First-principles data

LDA (VWN) gives NbTi3Si4 (Pmmm) a DOS within ~0.2 eV of EF of 0.590 states/eV per atom.
HSE06 gives RbAgI2 (P-3m1) (4 GPa) a theoretical smallest direct gap of 3.773 eV.
PBEsol gives MgAg (Pm-3m) (keeping the YAg lattice) a DOS within ~0.2 eV of EF of 0.331 states/eV per atom, a Fermi velocity averaged over the Fermi surface of 12.75 10⁵ m/s, a GH of 11.95 GPa, a Hill Young's modulus EH of 28.19 GPa, an elastic stiffness constant C11 of 21.50 GPa and an elastic stiffness constant C12 of 11.27 GPa.
PBE gives CuMnO2 (P4/mmm) (3 GPa) a DOS within ~0.4 eV of EF of 0.386 states/eV per atom and a largest local magnetic moment (spin contribution) of 4.095 μ_B. When CuMnO2 (triclinic low-temperature crednerite (C-1 setting), P-1) at ambient pressure is measured, the ordered moment is 3.03 μB (for Mn, 4 K, neutron powder diffraction).
GFN1-xTB (tight binding) predicts that ordered Si0.5Ge0.5 (I-4m2) (remark: doubtful) has an electron effective mass m* of 0.32 mₑ.
r2SCAN gives hcp nickel (4.5 GPa) a cell parameter a of 2.434 angstrom, a c of 4.040 angstrom, a mass per unit volume of 9.405 g/cm³, a mean nearest-neighbor separation of 2.434 angstrom and a mean distance between the nickel site and the 12 closest atoms of 2.447 angstrom. As measured, Ni (Fm-3m) at ambient pressure has a density of 8.9 g/cm³ (fibre). As measured, Ni (α, hcp, P63/mmc) at ambient pressure has a = 2.5, c = 4.09 Å.
r2SCAN gives a free-standing 2D crystal of Pb2NBr a CBM depth below vacuum of 4.71 eV.
PBEsol gives WTiO4 (Cmmm) (+3% uniaxial strain along [001], other dimensions held) a mean nearest-neighbor separation of 1.988 angstrom, a shortest center-to-vertex distance in the W coordination polyhedron of 1.965 angstrom and a longest W–X distance (X = first-shell neighbor) of 2.029 angstrom.
SevenNet-l3i5 (machine-learned potential) gives NiCo2Si6 (P-3m1) a ΔEf of -0.47 eV atom⁻¹.
SevenNet-0 (machine-learned potential) predicts that LuInTe2 (I4/mcm) has an elastic stiffness constant C11 of 15.91 GPa, an elastic stiffness constant C12 of 16.26 GPa, an elastic stiffness constant C13 of 14.06 GPa, an elastic stiffness constant C33 of 60.57 GPa and an elastic stiffness constant C44 of -8.56 GPa.
PBE gives H4AsF (P63mc) (remark: doubtful) a directionally averaged hole effective mass (harmonic mean) of 4.108 mₑ.
r2SCAN predicts that Ga4Al4N7As (Pm) has a DOS within ~0.4 eV of EF of 0.047 states/eV per atom.
PBE gives In5GaN6 (P3m1) (uniaxially strained by +0.5% along [0001]) a mean transverse normal strain of -0.127 %.
r2SCAN gives vanadium(III) metaphosphate (VP3O9) (Cc) a theoretical Eg sampled on the k-grid (possibly larger than the full-zone gap, set to 0 when less than 0.1 eV) of 1.01 eV.
PBE+D3(BJ) gives rock-salt LiBr (Fm-3m) an electron effective mass m* of 0.35 mₑ.
PBE predicts that Li16Ta2N8O (R-3) (biaxially strained by -1.5% in the (0001) plane) has an electron effective mass m* of 0.80 mₑ.